Calculated properties

ordered Mg0.5Zn0.5O (P-4m2), uniaxial strain ε = +1% along [001]
functional: rMGGAC
calculated minimum direct energy gap: 2.616 eV
experiment: Mg0.5Zn0.5O (alloy, P63mc): band gap = 4.5 eV (film)

PtSSe (C2/m)
functional: DD-r2SCANH
calculated minimum direct energy gap: 1.526 eV

SrKSb (P4/nmm), lattice fixed to that of KCaSb
functional: r2SCAN0
calculated minimum direct energy gap: 2.991 eV
median photon energy of the optical transitions: 5.183 eV

TaKO2 (P63/mmc)
functional: HISS
calculated minimum direct energy gap: 2.475 eV

CsRb2MgBr5 (Immm)
functional: hybrid DFT (HSE06)
calculated minimum direct energy gap: 5.005 eV

Al2InAs3 (Imm2), under 1 GPa pressure
functional: PBEsol0
calculated minimum direct energy gap: 2.548 eV

calcium pyroniobate (C2/m)
functional: hybrid DFT (HSE06)
calculated minimum direct energy gap: 5.786 eV

Zn3SSe2 (Imm2)
functional: hybrid DFT (HSE06)
calculated minimum direct energy gap: 2.679 eV

arsenic triselenide (C2/m)
functional: DFT (LDA)
calculated minimum direct energy gap: 0.559 eV
experiment: As2Se3 (phase not stated): smallest direct gap = 2.2 eV (single crystal, optical absorption and photoconduction)

AlIn2Y2N5 (R-3m)
functional: HISS
calculated minimum direct energy gap: 3.430 eV

ordered Sn0.25Si0.75 (P-4m2), uniaxial strain ε = +1.5% along [100]
functional: hybrid DFT (HSE06)
calculated minimum direct energy gap: 0.889 eV

wurtzite AlP (P63mc), +1.6% biaxial strain in the (0001) plane
functional: DFT-PBEsol
calculated minimum direct energy gap: 1.982 eV
experiment: unstrained AlP (zincblende, F-43m): smallest direct gap = 3.62 eV (298 K)

SnCaKRbO4 (P2/m), +3% biaxial strain parallel to (001), zero out-of-plane strain
functional: DFT (r2SCAN)
calculated minimum direct energy gap: 2.499 eV

ordered Ge0.5Si2.5C (Pmm2), uniaxial ε_[100] = +3.6%, ε⊥ = 0
functional: mBEEF
remark: doubtful: the gap is so narrow that the bands may be crossed or inverted
calculated minimum direct energy gap: 0.047 eV

β-HfBaP2O8, ε_biax = -0.75% in the (0001) plane
functional: revPBE0
calculated minimum direct energy gap: 7.209 eV

InCaAsO (P63mc)
functional: DFT (LDA)
calculated minimum direct energy gap: 0.696 eV

AlSb (F-43m), at 3 GPa
functional: DFT-PBEsol
calculated minimum direct energy gap: 1.842 eV
experiment: AlSb (F-43m) at ambient pressure: smallest direct gap = 2.2 eV (Gamma-point gap)

SrAl2Te4 (I422)
functional: PBEsol+D3(BJ)
calculated minimum direct energy gap: 1.539 eV

Hg3Cd2MgTe6 (P3m1)
functional: HISS
calculated minimum direct energy gap: 0.920 eV

antifluorite potassium sulfide
functional: DFT (LDA)
calculated minimum direct energy gap: 2.604 eV

zinc-blende cadmium telluride
functional: SCAN
calculated minimum direct energy gap: 0.970 eV
experiment: band gap = 1.56 eV (0 K)

SrN6 (Fddd), under 2.5 GPa pressure
functional: TASK
calculated minimum direct energy gap: 5.125 eV

K2CdZrO4 (I-4)
functional: DD-r2SCANH
calculated minimum direct energy gap: 6.337 eV

InGa2Al2As5 (I-4m2), +1.5% uniaxial strain along [110]
functional: hybrid DFT (HSE06)
calculated minimum direct energy gap: 1.355 eV
E(ε) − E(0): 1.304 meV/atom
σ (uniaxial, tension positive): 1.179 GPa